Calculated properties

Formula & Space group & Case & Method & Remark & Result & experimental value \\
\hline
NaLuO2 & P63/mmc & - & N12 & - & static dielectric constant 14 & - \\
LiCo₂Ge & Fm3̄m & - & PET-OMAD-S (machine-learned potential) & - & bulk modulus 165 GPa & - \\
Sr₂ZnTeO₆ & C2/m & - & r2SCAN & - & formation energy -2.2 eV/atom & - \\
RbCaAt₃ & P6₃/mmc & - & r2SCAN & - & volume 50 Å³/atom & - \\
CsClF & I4/mmm & - & HSE06 & - & theoretical smallest direct gap 4.794 eV & - \\
Mg4TeSe3 & Pm-3m & - & PBEsol+D3(BJ)-ATM & - & theoretical band gap 1.3 eV & - \\
Ti₂CN₄ & P3̄m1 & on the lattice of Hf2CN4 & SCAN+rVV10 & - & theoretical band gap 1.0 eV & - \\
Sc₃S₄ & I4/mmm & +1.6% biaxial strain in the (100) plane, other dimensions held & r2SCAN & - & density of states within about 0.2 eV of the Fermi level 0.286 states/eV per atom; energy relative to the unstrained cell 6.976 meV/atom; mean in-plane stress, positive in tension 3.359 GPa & - \\
Au2PtIn & I4/mmm & - & PBEsol & - & elastic constant C13 143.4 GPa; elastic constant C33 180.0 GPa; elastic constant C44 21.50 GPa; Drude plasma energy (mean over directions) 7.014 eV; Drude plasma energy (in the basal plane) 6.926 eV; Drude plasma energy (along c) 7.187 eV & - \\
M'-YTaO₄ & P2/c & - & r2SCAN & - & formation energy -3.6 eV/atom & formation enthalpy -2067 kJ/mol (M' monoclinic, powder, 298 K, oxide melt solution calorimetry with literature oxide enthalpies) \\
HfCoCuAl & Pmm2 & on the lattice of TiCoCuAl & r2SCAN & - & density of states within about 0.2 eV of the Fermi level 0.561 states/eV per atom; mean Fermi velocity 4.281 10⁵ m/s; Drude plasma energy (mean over directions) 5.047 eV; resistivity times mean free path, ρλ (mean over directions) 9.561 10⁻¹⁶ Ω m² & - \\
La₄GePTe₂ & P2/m & - & HSE06 & - & density of states within about 0.4 eV of the Fermi level 0.278 states/eV per atom; shear modulus (Hill average) 37.00 GPa; Young's modulus (Hill average) 92.61 GPa; Poisson's ratio (Hill average) 0.251; longitudinal speed of sound in a polycrystal 4.300 km/s; transverse speed of sound in a polycrystal 2.478 km/s & - \\
TiMoSi₃C₅ & P3m1 & +2% biaxial strain in the (0001) plane, other dimensions held & PBEsol & without LO-TO splitting & highest zone-center phonon frequency 778 cm-1 & - \\
Li₂Cd₂PAs & R3m & - & SevenNet-l3i5 (machine-learned potential) & - & bulk modulus 51 GPa & - \\
TiRh₇ & Fm3̄m & +2% biaxial strain in the (001) plane & r2SCAN & without LO-TO splitting & highest zone-center phonon frequency 248 cm-1 & - \\
BaMgCu & P4/nmm & - & PBEsol & - & volume 28 Å³/atom & - \\
RbLi₂AsBr₆ & R3̄ & - & HSE06 & - & theoretical band gap 3.9 eV & - \\
Ge₅Si₂C & P3m1 & - & GFN1-xTB (tight binding) & without LO-TO splitting & highest zone-center phonon frequency 693 cm-1 & - \\
Sr₆SnGeNF & F4̄3m & on the lattice of Sr6SnPbNF & HSE06 & - & theoretical smallest direct gap 0.420 eV & - \\
CuAu-I ordered In₀.₅Ga₀.₅As & P4̄m2 & - & HSE06 & - & theoretical smallest direct gap 0.682 eV & In0.5Ga0.5As (alloy, F-43m): band gap 0.72 eV (polycrystal, 300 K, direct, n = 5e16 to 2.5e18 cm-3, photoconductivity) \\
Be₃CdZn₃Se₇ & R3m & - & PET-OMAD-S (machine-learned potential) & - & shear modulus (Hill average) 28.07 GPa; Young's modulus (Hill average) 73.61 GPa; elastic constant C11 105.5 GPa; elastic constant C12 42.03 GPa; elastic constant C13 39.17 GPa; elastic constant C33 135.4 GPa & - \\
Fe₄Ga₃ & I4/mmm & on the lattice of Fe4Al3 & BLYP & - & density of states within about 0.2 eV of the Fermi level 0.578 states/eV per atom; spin polarisation near the Fermi level -20.77 %; largest spin moment on one atom 2.244 μB & - \\
HfNbRuZn & I4/mmm & +2.25% shear strain between [001] and [110] & r2SCAN+SOC & - & theoretical band gap 0.0 eV & - \\
Ba₃HfTi₂O₉ & P3̄m1 & - & PBEsol & - & formation energy -3.3 eV/atom & - \\